formula; symmetry; system; theory; remark; calculated band gap Eg [eV]; experiment
rhombohedral V2CoNiSi8 (vanadium cobalt nickel silicide); R3m, no. 160; +1% isotropic strain within the (0001) plane; GGA-PBE; -; 0.00; -
hcp cobalt metal; -; at 20 gigapascals; GGA-PBEsol; -; 0.00; Co (P63/mmc) at ambient pressure: band gap 0 eV (a metal, no gap)
cubic intermetallic AgCu2Ni; F-43m, no. 216; with the lattice vectors of AgCu2Al; LDA (VWN); -; 0.00; -
CdGa2SnO6; P-6m2; at 9 GPa; r²SCAN; -; 0.00; -
CaHgF2I2; R-3m; -; RPBE; -; 2.41; -
orthorhombic La3TiSc2O9 (lanthanum titanium scandium oxide); Cmmm, no. 65; -; r²SCAN; -; 0.00; -
InGa4Al3Sb8; R3m; -1.2% biaxial strain in the (10-10) plane; GGA-PBEsol; -; 0.00; -
trigonal CdTaSb2 (cadmium tantalum antimonide); P3m1, no. 156; -; GGA-PBE; -; 0.00; -
pyrochlore Y2Mn2O7; -; -1.5% isotropic strain within the (001) plane; GGA-PBEsol; -; 1.10; -
hexagonal TaVC2 (tantalum vanadium carbide); P-6, no. 174; -; r²SCAN; -; 0.00; -
monoclinic HfSnSi2O8; P2, no. 3; -1% isotropic strain within the (010) plane; GGA-PBE; -; 3.34; -
rock-salt sodium bromide; -; -; GW (G0W0@PBE); -; 6.75; band gap 7.1 eV
cubic cesium sodium indium chloride; Fm-3m, no. 225; -; HSE06@PBE; -; 4.56; optical gap 4.9 eV (powder, UV-vis absorption)
tetragonal CsAuCl3 perovskite; I4/mmm, no. 139; +2.4% [001] uniaxial strain, lateral dimensions fixed; GGA-PBEsol; -; 0.61; -
NbSnS2Se2; -; sheet; GGA-PBEsol; -; 0.00; -
trigonal Cu2GaAlO4 (copper gallium aluminum oxide); P-3m1, no. 164; +1% isotropic strain within the (0001) plane; GGA-PBEsol; -; 1.33; unstrained CuAl0.5Ga0.5O2 (alloy, R-3m): band gap 2.84 eV (optical absorption)
monoclinic LiGaW2O8 (lithium gallium tungsten oxide); P2/c, no. 13; +4.5% [001]/[010] shear strain; PBEsol0; doubtful: the step to a band edge, which was taken from another method's bands, may not hold here; 5.42; -
rhombohedral RbLaS2 (rubidium lanthanum sulfide); R-3m, no. 166; -2.4% isotropic strain within the (10-10) plane; HSE06@PBE; -; 3.43; RbLaS2 (R-3m): optical gap 3.84 eV (at room temperature, from photoluminescence excitation spectra, on an Eu-doped single crystal)
monoclinic ZrTiNb4N6 (zirconium titanium niobium nitride); C2, no. 5; -0.8% isotropic strain within the (001) plane; r²SCAN; -; 0.00; -
trigonal Ti3Nb3C4 (titanium niobium carbide); P-3m1, no. 164; at 5 gigapascals; revTPSS; -; 0.00; -
monoclinic NiSnP2O8; C2/m, no. 12; -; LDA; -; 0.59; -
trigonal PbSi2C3; P3m1, no. 156; at 3 gigapascals; HSE06@PBE; -; 1.16; -
KLaZr2O6; Amm2; -; GGA-PBEsol; -; 3.19; -
cubic magnesium telluride; Fm-3m, no. 225; +1% isotropic strain within the (001) plane; WC; -; 0.43; unstrained MgTe (phase not stated): band gap 3.49 eV